DFT results

## Mo3Nb (Cmcm)
DFT (PBEsol) results
frequency of the lowest Γ-point optical mode (negative values denote imaginary frequencies): 171.9 cm⁻¹
λ: 0.280
mean free path of electrons at 300 K: 17.15 nm

## lithium hydroselenide (LiHSe) (Cc, no. 9), +1.6% uniaxial strain along [001], other dimensions held
DFT (r2SCAN) results
frequency of the lowest Γ-point optical mode (negative values denote imaginary frequencies): 78.90 cm⁻¹

## MoTi3 (Cmmm, no. 65)
DFT (PBEsol) results
frequency of the lowest Γ-point optical mode (negative values denote imaginary frequencies): 98.19 cm⁻¹

## L12 AlPt3
PET-OMAD-S (machine-learned potential) results
frequency of the lowest Γ-point optical mode (negative values denote imaginary frequencies): 108.5 cm⁻¹

## AlAs4Ga2Y (I-42m, no. 121)
hybrid DFT (HSE06) results
frequency of the lowest Γ-point optical mode (negative values denote imaginary frequencies): 65.12 cm⁻¹

## Mo2PtTa (P4_2/mmc, no. 131)
DFT (PBEsol) results
frequency of the lowest Γ-point optical mode (negative values denote imaginary frequencies): 40.71 cm⁻¹

## L12 InPt3 (Pm-3m, no. 221)
DFT (PBEsol) results
frequency of the lowest Γ-point optical mode (negative values denote imaginary frequencies): 103.2 cm⁻¹

## Mg2CdHg4S7 (R3m), +1.5% biaxial strain in the (0001) plane, other dimensions held
DFT (r2SCAN) results
frequency of the lowest Γ-point optical mode (negative values denote imaginary frequencies): 17.62 cm⁻¹

## NbPt8V (Cmmm, no. 65)
PET-OMat-S (machine-learned potential) results
frequency of the lowest Γ-point optical mode (negative values denote imaginary frequencies): 58.03 cm⁻¹

## RuAl2 (Fddd), -0.75% uniaxial strain along [010]
DFT (LDA) results
frequency of the lowest Γ-point optical mode (negative values denote imaginary frequencies): 134.1 cm⁻¹

## L12 CoNi3, +0.8% biaxial strain in the (001) plane
DFT (r2SCAN) results
remark: doubtful: the cells may be in different spin or electronic states, so their differences needn't come from the stated change
frequency of the lowest Γ-point optical mode (negative values denote imaginary frequencies): 199.1 cm⁻¹

## KTlH2F4 (I422)
hybrid DFT (HSE06) results
frequency of the lowest Γ-point optical mode (negative values denote imaginary frequencies): 64.12 cm⁻¹

## Ba2Ca2Au4As3P (Cm), at 3 GPa
PET-MAD-S 1.6 (machine-learned potential) results
frequency of the lowest Γ-point optical mode (negative values denote imaginary frequencies): 48.84 cm⁻¹

## LaSe2Tl (P6_3/mmc, no. 194)
DFT (r2SCAN) results
frequency of the lowest Γ-point optical mode (negative values denote imaginary frequencies): 32.16 cm⁻¹
average lattice thermal conductivity at 300 K: 1.150 W/m-K
lattice thermal conductivity κ⊥ (normal to c) at 300 K: 1.355 W/m-K
c-axis κ_lat at 300 K: 0.740 W/m-K
mean phonon thermal conductivity κph at 300 K, excluding phonon-isotope scattering: 1.158 W/m-K

## CSi3 (C2/m, no. 12)
DFT (r2SCAN) results
frequency of the lowest Γ-point optical mode (negative values denote imaginary frequencies): 51.62 cm⁻¹

## NTi2Zn MAX phase, +2% biaxial strain in the (0001) plane, other dimensions held
DFT (PBEsol) results
frequency of the lowest Γ-point optical mode (negative values denote imaginary frequencies): 81.35 cm⁻¹

## MgMnSe2 (Cm)
DFT (r2SCAN) results
remark: not the ground state
frequency of the lowest Γ-point optical mode (negative values denote imaginary frequencies): 50.62 cm⁻¹

## 2H-WS2 (P63/mmc)
GFN1-xTB (tight binding) results
remark: doubtful: it relaxed to a cell whose proportions differ from the given one's by over 8%
frequency of the lowest Γ-point optical mode (negative values denote imaginary frequencies): 23.51 cm⁻¹

## AgAuIn2Zr8 (C2/m, no. 12), +3% biaxial strain in the (001) plane, other dimensions held
DFT (r2SCAN) results
frequency of the lowest Γ-point optical mode (negative values denote imaginary frequencies): 46.13 cm⁻¹

## Ta2V3 (Fmmm, no. 69), at 12 GPa
HSE12s results
frequency of the lowest Γ-point optical mode (negative values denote imaginary frequencies): 43.12 cm⁻¹

## K2PtS2 (Cmc2_1, no. 36), at 1 GPa
DFT (r2SCAN) results
frequency of the lowest Γ-point optical mode (negative values denote imaginary frequencies): 22.46 cm⁻¹
average high-frequency dielectric constant: 4.895
mean long-wavelength refractive index: 2.212

## Pb4S5Zn (R-3m, no. 166)
DFT (PBEsol) results
frequency of the lowest Γ-point optical mode (negative values denote imaginary frequencies): 28.25 cm⁻¹

## InGaS3 (P63/mmc)
vdW-DF3-opt2 results
frequency of the lowest Γ-point optical mode (negative values denote imaginary frequencies): -137.8 cm⁻¹

## Cu2HgSnTe4 (I-42m, no. 121)
DFT (r2SCAN) results
frequency of the lowest Γ-point optical mode (negative values denote imaginary frequencies): 36.23 cm⁻¹
c-axis κ_lat at 300 K: 2.098 W/m-K
mean phonon thermal conductivity κph at 300 K, excluding phonon-isotope scattering: 2.524 W/m-K
measured: thermal conductivity 1.1 W/(m K) (295 K, less the electrons' part, lattice part)